With DFT (PBEsol), we obtain for Co2Ni3Si10 in Immm (+2.4% uniaxial strain along [010], other dimensions held) a calculated band gap of 0.00 eV.
Calculations on a two-dimensional (2D) nanosheet of Hf2S3Se (in-plane uniaxial ε = +1.5%, ⊥ shortest lattice translation) with RPBE yield a calculated band gap of 1.11 eV.
Calculations on monoclinic Al4N3F3 in C2, #5 with HSE06@PBE yield a calculated band gap of 4.48 eV.
Calculations on trigonal W2SSe2Te in P3m1, #156 with GW (G0W0@PBE) yield a calculated band gap of 1.06 eV.
With DFT (PBEsol), we obtain for tetragonal RuNiTi2 in P4/mmm, #123 a calculated band gap of 0.00 eV.
With HSE06@PBE, we obtain for HfSnO4 in P2/c a calculated band gap of 5.16 eV.
With r2SCAN+D3(BJ), we obtain for orthorhombic WMo2ReS8 in Pmm2, #25 (+3% uniaxial deformation along [100]) a calculated band gap of 0.00 eV.
In the lab, unstrained AlSb (F-43m) shows a band gap of 1.6 eV. With GW (G0W0@PBE), we obtain for B3 aluminum antimonide (+2.4% equibiaxial strain in (111)) a calculated band gap of 1.34 eV.
Calculations on MoReS2Se2 in P-6m2 (+0.5% uniaxial strain along [1-100]) with PBE+D3(BJ) yield a calculated band gap of 0.00 eV.
Calculations on orthorhombic Hf3ZrSe8 in Amm2, #38 ((001) biaxial strain, ε∥ = -1.5%, ε⊥ = 0) with DFT (PBEsol) yield a calculated band gap of 0.00 eV.
Calculations on trigonal Cd6S3Se2Te in P31m, #157 (-1.5% uniaxial deformation along [1-100]) with PBE0@PBE yield a calculated band gap of 1.96 eV.
Calculations on half-Heusler TiPtGe in F-43m, #216 (+1% equibiaxial strain in (111)) with hybrid DFT (HSE06) yield a calculated band gap of 1.54 eV.